trigonal InGaAs₂ (P3m1), lattice fixed to that of InGaSb₂
functional: PBE+D4
calculated VBM–CBM gap: 0.0 eV
expt.: Ga0.5In0.5As (alloy, F-43m): band gap = 0.72 eV (polycrystal, 300 K, direct, n = 5e16 to 2.5e18 cm-3, photoconductivity)

monoclinic aluminum sulfide (Cc)
functional: GGA-PBE
calculated smallest valence-to-conduction band gap at the same k-point: 2.949 eV
expt.: Al2S3 (α, P61): band gap = 4.1 eV (300 K)

orthorhombic BiSbO₂Te₂ (Cmmm)
functional: GGA-PBE
V/N: 25 Å^3/atom

SrZrO3 (Pnma)
functional: GGA-PBEsol
VRH shear modulus G: 87.01 GPa
Young's modulus (Voigt–Reuss–Hill average): 220.6 GPa
Poisson's ratio (Voigt–Reuss–Hill average): 0.268
longitudinal sound velocity vl (polycrystalline): 7.052 km s⁻¹
speed of sound (shear waves, polycrystal): 3.973 km s⁻¹
expt.: Young's modulus = 170 GPa (perovskite), Poisson's ratio = 0.25

omega-tantalum
functional: GGA-PBE
V/N: 19 Å^3/atom
expt.: Ta (P-421m): volume = 18.44 Å³/atom (295 K, diffraction)

Sn2SSe (Pmn21), +1% biaxial strain in the (010) plane
functional: HSEsol
calculated smallest valence-to-conduction band gap at the same k-point: 1.332 eV

tetragonal TaMoCo₆ (P4/mmm)
functional: SevenNet-0 (machine-learned potential)
bulk elastic modulus: 241 GPa

monoclinic MnGaSe₂I (P2/m)
functional: GGA-PBE
net magnetic moment μ: 0.0 μB/atom

tetragonal FeCo₃PtNi₃ (P4mm)
functional: PET-OMat-S (machine-learned potential)
elastic stiffness constant C44: 128.9 GPa

rhombohedral Sc₂MgO₄ (R3m), under 5 GPa
functional: rigid-ion Morse (force field)
V/N: 12 Å^3/atom

trigonal YLuAl₂O₆ (P3̄m1), -1.6% (0001) biaxial strain
functional: GGA-PBE
remark: doubtful
effective mass of electrons: 0.39 mₑ

wurtzite AlAs (P63mc), +2% biaxial strain in the (0001) plane
functional: CHGNet 0.3.0 (machine-learned potential)
remark: without LO-TO splitting
highest-frequency Γ mode without LO–TO splitting: 241 cm⁻¹
expt.: unstrained AlAs (zinc blende, F-43m): highest zone-centre phonon = 363 cm⁻¹ (Raman)